Simulation summary

1. CsBr (Pm-3m), on the lattice of TlBr: PBE calculated direct band gap 4.622 eV [expt.: unstrained CsBr (CsCl type, Pm-3m): band gap 7.3 eV (mostly low-temperature values)]
2. HfNCl (#166): PBEsol0 calculated direct band gap 4.385 eV [expt.: smallest direct gap 4.0 eV (powder, optical spectroscopy)]
3. SnHfO3 (R-3): LDA calculated direct band gap 2.981 eV
4. cubic perovskite AgMgF3 (#221), on the lattice of NaMgF3: HSE06@PBE calculated direct band gap 4.770 eV
5. YAlN2 (#6): HSEsol calculated direct band gap 2.017 eV
6. SnGeSi6 (P-42m), at 2 GPa: GW (G0W0@PBE) calculated direct band gap 0.514 eV
7. Cs2SnBr6 (#225): HSE06@PBE calculated direct band gap 2.478 eV
8. ordered In0.25Ga0.75Se0.75S0.25 (#156), +2.25% biaxial strain in the (0001) plane: r²SCAN+D4 calculated direct band gap 0.648 eV